First-principles data

Calculations on Zr₃Co₄Si₄ (Immm) with DFT-LDA yield a B_0 of 205 GPa.
Calculations on Sr₁₂Pd₁₂Ag₁₂Zn₈Ga (Pm3̄m) with r²SCAN yield a B_0 of 64 GPa.
Calculations on Zn₅Ga₁₆Sn₃As₂₄ (P2) with r²SCAN yield a B_0 of 69 GPa.
With r²SCAN, we obtain for Hf₂NiGe₂PS (P4/nmm) a B_0 of 148 GPa.
Calculations on C40 TiSi₂ with r²SCAN yield a B_0 of 151 GPa. Experimentally, TiSi2 (Fddd) has a bulk modulus of 148.9 GPa (single crystal, Hill average of Nakamura's measured elastic constants).
With r2SCAN+rVV10, we obtain for SrMnGe (P4/nmm) a B_0 of 49 GPa.
With r²SCAN, we obtain for BaY2O4 (Pnma) a B_0 of 125 GPa.
Calculations on ordered Mg₀.₈Cd₀.₂S (I4/m) with r²SCAN yield a B_0 of 80 GPa.
Calculations on La2AcAl2N3 (I4/mmm) with r²SCAN yield a B_0 of 106 GPa.
With GGA-PBEsol, we obtain for Cs₃Nb₈O₁₂ (I4mm) a B_0 of 92 GPa.
With r²SCAN, we obtain for MgZr₄N₅ (I4/m) a B_0 of 243 GPa.
Calculations on MgCdB (P3̄m1) with r²SCAN yield a B_0 of 82 GPa.
With r²SCAN, we obtain for Mo₂NiB₄ (Immm) a B_0 of 288 GPa.
With r²SCAN, we obtain for CoRuP₂ (P2₁) a B_0 of 213 GPa.
Calculations on GaAlGe₅O₁₃ (P1̄) with r2SCAN+rVV10 yield a B_0 of 243 GPa.
With r²SCAN, we obtain for ScRu₂Sn (Fm3̄m) a B_0 of 186 GPa.
Calculations on SnB6 (P-3m1) with r²SCAN yield a B_0 of 98 GPa.
Calculations on PtSn₄Te₂ (P3̄m1) with r²SCAN yield a B_0 of 41 GPa.
With r2SCAN+U, we obtain for SrAg₂₄Ni₇F₄₈ (P1̄) a B_0 of 71 GPa.
With r2SCAN+rVV10, we obtain for Ag2MgSnO4 (C2/c) a B_0 of 129 GPa.
Calculations on LiMoO₂ (Fd3̄m) with r2SCAN+U yield a B_0 of 104 GPa.
With r²SCAN, we obtain for Cu₂NiSi (P2₁/m) a B_0 of 187 GPa.
Calculations on CoMnAl₂O₆ (R3) with r2SCAN+U yield a B_0 of 233 GPa.
With r²SCAN, we obtain for NaSrCaNF₂ (P3m1) a B_0 of 57 GPa.